First-principles data

hexagonal diamond Si (P63/mmc), -2.25% biaxial strain in the (0001) plane, other dimensions held
functional: SCC-DFTB (tight binding)
remark: without LO-TO splitting
highest-frequency Γ mode without LO–TO splitting: 521 1/cm
experiment: unstrained Si (4-layer polytype, P63/mmc): highest zone-centre phonon = 516 cm⁻¹ (powder, Raman at room temperature)